Computed values

| formula | symmetry | case | method | remark | result | measured |
|---|---|---|---|---|---|---|
| 6R-TaSe2 | R3m | S substituting for Se (site 2 of 4), 1 in 16 | rVV10 | - | density of states within about 0.4 eV of the Fermi level 0.551 states/eV per atom | - |
| SnGa3Ag12 | P4/mmm | neutral Ag-on-Ga antisite (AgGa) (site 1 of 2), 32-atom supercell, referenced to the pure elements | DFT-HSE06 | doubtful: it includes the strain energy of another functional's geometry | formation energy -0.13 eV | - |
| Sc4Te3SeCl4 | Fmm2 | - | DFT (LDA) | doubtful: it includes the strain energy of another functional's geometry | energy of mixing from ScSeCl and ScTeCl in the Pmmn structure 9.567 meV/atom | - |
| CdHg2ZnS4 | R3m | neutral S vacancy (next to 1 Hg and 3 Zn), 32-atom cell, from the pure elements | DFT-HSE06 | doubtful: it includes the strain energy of another functional's geometry | formation energy 2.24 eV | - |
| thortveitite (scandium disilicate) | C2/m | - | SevenNet-l3i5 (machine-learned potential) | - | volume 11.8 Å³ per atom | volume = 11.47 Å³/atom (diffraction) |
| IrCr3 | Pm-3n | Co-on-Ir substitution (CoIr), 25% Co doping | mTASK | - | density of states within about 0.4 eV of the Fermi level 1.177 states/eV per atom | - |
| Hf3CN2 | P4/mmm | Pb-on-Hf substitution (PbHf) (next to 2 C and 4 N), sublattice concentration 1/24 | r2SCAN+SOC | doubtful: it includes the strain energy of another functional's geometry | substitution energy 8.03 eV | - |
| PbCdK2O4 | P2/m | neutral Pb-on-Cd antisite (PbCd), 32-atom supercell, referenced to the pure elements | MS-B86bl | doubtful: it includes the strain energy of another functional's geometry | formation energy 0.90 eV | - |
| MgPtSn | F-43m | neutral Pt-on-Sn antisite, 24-atom cell, from the pure elements | mBEEF | doubtful: it includes the strain energy of another functional's geometry | formation energy 1.46 eV | - |
| BaBAsO5 | P3121 | neutral B interstitial, 24-atom cell | DFT-HSE06 | - | largest shift of a host atom 2.445 Å | - |
| Ni3IrGe2 | Pmc21 | - | optB88-vdW | - | density of states within about 0.4 eV of the Fermi level 0.406 states/eV per atom | - |
| AgAuZr2 | P4mm | (110) face, 7.4 Å slab | DFT-HSE06 | doubtful: it includes the strain energy of another functional's geometry | surface energy 1.63 J/m² | - |
| RhWTi2 | P4/mmm | (110) face, 6.6 Å slab | DFT-PBEsol | - | work function 4.58 eV | - |
| Sn2K2S5 | C2/c | As-on-S substitution (AsS) (site 1 of 3), sublattice concentration 1/20 | DFT-r2SCAN | - | net spin moment of the cell 1 μB; largest spin moment on one atom 0.505 μB | - |
| hafnium dioxide (HfO2) | C2/m | (100) face, 5.2 Å slab | PET-OMAD-S (machine-learned potential) | - | surface energy 1.08 J/m² | - |
| CaGa2Sn | Pnma | Ge substituting for Sn, 1 in 8 | DFT (LDA) | - | density of states within about 0.4 eV of the Fermi level 0.269 states/eV per atom | - |
| half-Heusler TiRhSb | F-43m | (110) surface, 4.3 Å film | DFT-HSE06 | - | electron affinity 3.71 eV | - |
| InSc2LuYN5 | C2 | - | DFT-r2SCAN | - | volume 12.8 Å³ per atom | - |
| RuMg2H6 | Fm-3m | (111) face, 15.2 Å slab | DFT-PBEsol | - | surface energy 0.56 J/m² | - |
| CaLaNiCu | Amm2 | (110) surface, 4.3 Å film | DFT-PBEsol | - | work function 2.68 eV | - |
| WV2B6 | P6/mmm | - | MACE-MPA-0 (machine-learned potential) | - | elastic constant C44 228.1 GPa; Poisson's ratio (Hill average) 0.206; longitudinal speed of sound in a polycrystal 8.877 km/s; transverse speed of sound in a polycrystal 5.399 km/s; elastic Debye temperature 883.5 K | - |
| Cs2PbGeBr6 | Fm-3m | Se substituting for Br, 16.7% Se | DFT-HSE06 | - | theoretical widest gap near the Fermi level 0.998 eV; theoretical gap between filled and empty levels 0.000 eV | - |
| ordered CdS0.2Te0.8 | Cm | (010) face, 4.5 Å slab | DFT-r2SCAN | - | theoretical band gap 2.42 eV | - |
| CuY3O6 | P-1 | (110) face, 8.6 Å slab | r2SCAN+D3(BJ) | - | electron affinity 4.58 eV | - |
| GaAgSc2 | P4/mmm | neutral Ag-on-Sc antisite (AgSc), 32-atom supercell, referenced to the pure elements | DFT-r2SCAN | - | formation energy 1.05 eV | - |
| V2WCr3 | Cmmm | (100) surface, 6.2 Å film | DFT-HSE06 | - | theoretical band gap 0.00 eV | - |
| InScYN3 | Pmmn | (010) face, 7.1 Å slab | DFT-HSE06 | - | surface energy 0.99 J/m² | - |
| PdBaTe | I41md | - | DFT-PBEsol | doubtful | hole mass (harmonic mean over directions) 0.438 m_e | - |
| Pd3V2 | I4/mmm | - | MEAM (force field) | - | elastic constant C44 102.8 GPa; Poisson's ratio (Hill average) 0.372; longitudinal speed of sound in a polycrystal 5.518 km/s; transverse speed of sound in a polycrystal 2.492 km/s; elastic Debye temperature 343.5 K | - |
| MoNbHf4C5N | P1 | - | r2SCAN+SOC | - | density of states within about 0.4 eV of the Fermi level 0.374 states/eV per atom | - |
| ordered Ga0.5Al0.5Te | P-6m2 | Zn-on-Ga substitution (ZnGa), sublattice concentration 1/8 | DFT (LDA) | - | theoretical gap between filled and empty levels 0.000 eV | - |
| IrCrVSi | F-43m | - | MS2 | doubtful: it includes the strain energy of another functional's geometry | formation energy -0.44 eV per atom | - |